perovskite CsCdF₃ / DFT-PBE / calculated min. direct gap: 4.601 eV
ordered W₀.₅Mo₀.₅Se₂, 2D sheet, -0.75% uniaxial strain in its plane, at right angles to a shortest lattice vector / Stillinger-Weber (force field) / strain-induced change in total energy: 0.627 meV atom⁻¹ / uniaxial stress (tension positive): -0.861 N/m
Y₂ScGaN₄ (Cm, no. 8) / DFT-PBEsol / V/N: 12.6 Å3/atom
Tl2Na2PBr (P4mm) / DFT-PBE / V/N: 30.3 Å3/atom
LuInN₂ (P4/mmm, no. 123) / DFT-PBEsol / V/N: 13.0 Å3/atom
YH₂Cl (P6/mmm, no. 191) / DFT-PBE / cell length a: 3.850 Å / lattice parameter c: 5.277 Å / ρ: 3.097 g/cm^3 / mean NN distance: 2.327 Å
CdS (P6₃/mmc, no. 194) / AM05 / V/N: 20.2 Å3/atom [measured: CdS (F-43m): volume = 24.81 Å³/atom (diffraction)]
ZrMnCoAl (F4̄3m, no. 216) / SevenNet-0 (machine-learned potential) / bulk modulus: 134 GPa